Computed values

Formula & Symmetry & Case & Functional & Remark & Result & experiment \\
\hline
Ga2AgPd2Y & P-3m1 & - & r²SCAN-L & - & volume 18.1 Å³/atom & - \\
FeNbAs & F-43m & - & PET-OMat-S+D3(BJ) (machine-learned potential) & - & volume 15.0 Å³/atom & - \\
Fe2Pb2OS2F2 & I4/mmm & under biaxial strain of -1% in the (001) plane & HISS & - & net magnetization 0.89 μ_B/atom & - \\
Sn2Te5 & C2/m & - & BEEF-vdW & doubtful & CBM effective mass 0.19 m0 & - \\
K3VO4 & I-42m & -1% biaxial strain in the (001) plane & r2SCAN & - & volume 20.0 Å³/atom & unstrained K3VO4 (I-42m): volume 17.82 Å³/atom (diffraction) \\
BaAuGe & P63/mmc & - & PBEsol & - & ab-plane electron-phonon resistivity at 300 K 42.90 μΩ-cm; phonon-limited resistivity along the c axis at 300 K 294.0 μΩ-cm; λ_e-ph 0.813; electron mean free path at 300 K 2.630 nm & - \\
GaAlNb6 & Pm-3 & - & HSE03 & - & mean density of states in a window of roughly ±0.2 eV centred on E_F 1.137 states/eV per atom & - \\
FrLaO2 & P63/mmc & - & r²SCAN+D3(BJ)-ATM & - & static dielectric constant ε_0 21.5 & - \\
SrO2 & Immm & - & HISS & - & lowest optical phonon frequency at Γ (imaginary shown as negative) 198.9 cm^-1 & - \\
anti-ReO3 Cu3N & - & under biaxial strain of +2.4% in the (110) plane & MS-B86bl & - & volume 14.1 Å³/atom & unstrained Cu3N (Pm-3m): volume 13.87 Å³/atom (diffraction) \\
TiZrHfN3 & P3m1 & - & HSE06 & doubtful: it includes the strain energy of another functional's geometry & enthalpy of formation -1.78 eV/atom & - \\
Ag5Sr & P6/mmm & under biaxial strain of -1.5% in the (11-20) plane & HSE06 & - & calculated band-gap energy 0.00 eV & - \\
Cu2NiCa & R3m & - & r2SCAN & - & volume 17.4 Å³/atom & - \\
SrBa4O5 & I4/m & shear strain of +2.25% between the [110] and [001] directions & r2SCAN & - & lowest optical phonon frequency at Γ (imaginary shown as negative) 71.21 cm^-1; average ε_∞ 3.832; long-wavelength index of refraction (isotropic average) 1.958 & - \\
InGa2AlSb3As & P1 & - & MACE-MPA-0 (machine-learned potential) & - & bulk modulus B 49 GPa & - \\
AlScY2N4 & R3m & - & PET-OMAD-S (machine-learned potential) & - & volume 12.0 Å³/atom & - \\
CdMgGe2P4 & I-4 & - & HSE06 & - & calculated band-gap energy 2.15 eV & - \\
Sc2SiGeSe6 & R3 & under biaxial strain of -3% in the (0001) plane & r2SCAN & - & calculated band-gap energy 1.15 eV & - \\
HfLa2MgO6 & C2/m & - & PBEsol & doubtful & hole conductivity effective mass (directional harmonic mean) 1.555 m0 & - \\
GaSrB2O6 & R-3 & under biaxial strain of +1% in the (0001) plane & PBEsol & - & volume 11.3 Å³/atom & - \\
Zn2Mg2S3Te & R3m & - & PBEsol & - & G_H 17.39 GPa; VRH Young's modulus 47.36 GPa; second-order elastic constant C11 90.28 GPa; second-order elastic constant C12 40.25 GPa; second-order elastic constant C13 35.84 GPa & - \\
KCsSbH & P3m1 & - & PBEsol & - & volume 35.4 Å³/atom & - \\
SnGe2 & Imm2 & - & MACE-MPA-0 (machine-learned potential) & - & lowest optical phonon frequency at Γ (imaginary shown as negative) 60.38 cm^-1 & - \\
Au2BrI & P-42_1m & at 0.5 GPa & r²SCAN+D3(BJ) & - & lattice parameter a 4.212 Å; cell length c 13.12 Å; crystallographic density D_x 8.570 g/cm^3; average nearest-neighbor distance ⟨d_NN⟩ 2.519 Å; shortest bond length from Au to its first coordination sphere 2.488 Å; longest center-to-vertex distance in the Au coordination polyhedron 2.613 Å & - \\
HfTiC2 & R-3m & - & PBEsol & without LO-TO splitting & ω_max(Γ) 706 cm^-1 & - \\
W3V2Hf2 & R-3m & with the lattice vectors of Ti2V2W3 & r2SCAN & - & average nearest-neighbor distance ⟨d_NN⟩ 2.609 Å; average nearest-neighbor distance at the 14-coordinate Hf site 2.893 Å & - \\
CdAg2GeO4 & I-4 & - & HSEsol & - & calculated minimum direct band gap 1.332 eV & - \\
Al5Cu & P-1 & - & PBEsol & - & mean density of states in a window of roughly ±0.2 eV centred on E_F 0.346 states/eV per atom; orientationally averaged unscreened plasma frequency 8.996 eV; direction-averaged ρλ 7.462 10⁻¹⁶ Ω m² & - \\
Sn4AuIr & P4/mmm & - & HISS & - & calculated band-gap energy 0.00 eV & - \\
Rb2Ag2SeTe & P-6m2 & -2% biaxial strain in the (10-10) plane & ωB97X & - & calculated band-gap energy 4.74 eV & - \\
Al4In2N3As3 & P3m1 & with the lattice vectors of Ga2Al4N3As3 & r2SCAN & - & lowest optical phonon frequency at Γ (imaginary shown as negative) -28.08 cm^-1 & - \\
Hf2Zr2CN3 & P-3m1 & - & OFR2 & - & enthalpy of formation -1.70 eV/atom & - \\